Computed values

Task: estimate the PBE0@PBE result for SnSiO4 (C2221).
Answer: calculated max. energy gap near E_F 5.501 eV and calculated E_LUMO − E_HOMO 5.501 eV

Q: What does PBEsol+D3 give for a neutral Zn vacancy (site 1 of 2) in Zn2BeMgS4 (R3m, #160) (32-atom cell, μ_i = μ_i(pure element)) (remark: doubtful: it includes the strain energy of another functional's geometry)?
A: The defect formation energy is 4.33 eV.

Task: estimate the r2SCAN+D3(BJ) result for t-ZrO2.
Answer: atomic volume 11.2 Å^3/atom
As measured, it has a volume of 11.13 Å³/atom (diffraction).

Task: estimate the PBE result for substitutional Cd on the Al site in alpha-AlNaO2 (+1.2% biaxial strain in the (0001) plane (indexed on the ordered cell), 1 in 7).
Answer: net magnetic moment of the simulation cell (spin only) 1 μB and largest single-site spin moment (m_max) 0.123 μB

Q: What does PBEsol give for substitutional Ag on the Pb site in a sheet of PbSb2Te4 (1 in every 4 substituted)?
A: The E_vac − E_F is 4.94 eV.

Q: What does PBE give for WC-type NbN (11-20) (film thickness 7.3 Å)?
A: The E_vac − E_F is 3.62 eV.
Experiment gives NbN (phase not stated) a work function of 3.92 eV.

Task: estimate the HSE06 result for an ultrathin sheet of TiPI (P3m1, #156) (1L).
Answer: calculated minimum vertical band gap 1.672 eV

Q: What does HSE06@PBE give for a slab model of the (0001) surface of Mg2CaSb2 (about 8 Å thick, with zinc in place of the outermost magnesium)?
A: The electron affinity (EA) is 4.47 eV.

Q: What does PBEsol give for Ag2BaGeSe4 (I222, #23)?
A: The bulk modulus K is 39 GPa.

Task: estimate the r²SCAN result for an ultrathin sheet of C (biaxially strained in-plane by +1.5%) (remark: doubtful).
Answer: E_vac − E_F 4.42 eV

Q: What does PW91 give for a neutral Zn-on-Mg antisite in Zn3MgO4 (Pm-3m, #221) (32-atom cell, μ_i = μ_i(pure element)) (remark: doubtful: it includes the strain energy of another functional's geometry)?
A: The defect formation energy is 2.97 eV.

Task: estimate the PBE+D3(BJ) result for substitutional O on the P site in Ca2P (R-3m, #166) (25% O doping, -1% biaxial strain in the (0001) plane).
Answer: density of states N(E) averaged over approximately E_F ± 0.4 eV 0.476 states/eV per atom

Task: estimate the r2SCAN+D3(BJ) result for Nb substituting for W (site 3 of 3) in TaW3S8 (Pmm2) (1 in 6).
Answer: density of states N(E) averaged over approximately E_F ± 0.4 eV 0.341 states/eV per atom

Task: estimate the LDA result for an ultrathin sheet of BiSbTe3 (C2/m, #12) (thickness of 2 layers).
Answer: ionisation energy 5.09 eV

Q: What does EAM (force field) give for Fe2CoNi (Pmmm)?
A: The atomic volume is 11.4 Å^3/atom.

Q: What does PBE give for wurtzite ZnS (P63mc)?
A: The unit-cell edge length a is 3.846 Å, the length of lattice vector c is 6.307 Å, the mass density is 4.005 g/cm3, the mean nearest-neighbour distance is 2.357 Å and the minimum interatomic distance is 2.357 Å.
When it is measured, a = 3.811, c = 6.234 Å (wurtzite, artificial material, X-ray diffraction) and the density is 4.09 g/cm³ (wurtzite 2H, X-ray density).

Q: What does PBE give for NiTiSi (100) (P4/nmm, #129) (film thickness 9.0 Å)?
A: The E_vac − E_F is 4.23 eV.

Task: estimate the r2SCAN+SOC result for V2Ta Laves phase (Fd-3m, #227).
Answer: density of states N(E) averaged over approximately E_F ± 0.4 eV 0.962 states/eV per atom

Task: estimate the PBE+D3(BJ) result for a neutral S vacancy in InGaSSe (R3m) (28-atom cell, from the pure elements).
Answer: defect formation energy 3.35 eV

Q: What does PET-OMat-S (machine-learned potential) give for the (010) surface of CGeSi4 (Imm2) (3.6 Å film)?
A: The surface energy γ is 0.92 J/m2.

Q: What does PBEsol give for a neutral Nb vacancy in NbVC2 (P-6m2, #187) (36-atom cell, μ_i = μ_i(pure element))?
A: The defect formation energy is 4.10 eV.

Q: What does LDA give for ZnGeN2 (010) (P21/c, #14) (film thickness 6.4 Å) (remark: doubtful: it includes the strain energy of another functional's geometry)?
A: The surface energy γ is 1.53 J/m2.

Task: estimate the optB88-vdW result for the (110) surface of HgTe (F-43m) (9.4 Å film).
Answer: electron affinity (EA) 4.34 eV
In experiments on HgTe (F-43m), the electron affinity is 5.5 eV.

Task: estimate the LDA result for Sn2S3Se (Pm) (remark: doubtful: it includes the strain energy of another functional's geometry).
Answer: E_f -0.44 eV atom⁻¹

Task: estimate the r2SCAN+D3(BJ) result for an ultrathin sheet of CNH6F (R3m, #160) (thickness of 3 layers) (remark: doubtful).
Answer: ionisation energy 8.17 eV

Task: estimate the AM05 result for NiPdCoFe3 (Amm2, #38).
Answer: density of states N(E) averaged over approximately E_F ± 0.4 eV 0.959 states/eV per atom, spin polarisation of the electronic states near the Fermi level -57.18 % and largest single-site spin moment (m_max) 2.812 μB

Q: What does HSE06 give for the (10-10) surface of Na2ThF6 (P-62m) (15.6 Å film)?
A: The calculated bandgap energy is 8.51 eV.

Q: What does PBEsol give for Mg2CaSrO8 (P-1, #2)?
A: The average distance from Sr to its 6 nearest neighbors is 2.511 Å.

Task: estimate the PET-OMat-S+D3(BJ) (machine-learned potential) result for CdZnAsPS6 (P1).
Answer: atomic volume 21.2 Å^3/atom

Task: estimate the optB88-vdW result for Ru3LaSiSb (P-6m2, #187).
Answer: density of states N(E) averaged over approximately E_F ± 0.2 eV 0.805 states/eV per atom

Task: estimate the r²SCAN result for Hf3SiO8 (Immm, #71).
Answer: atomic volume 11.2 Å^3/atom

Q: What does r²SCAN give for the (101) surface of HfGeO4 (I41/a) (8.8 Å film)?
A: The ionisation energy is 6.53 eV.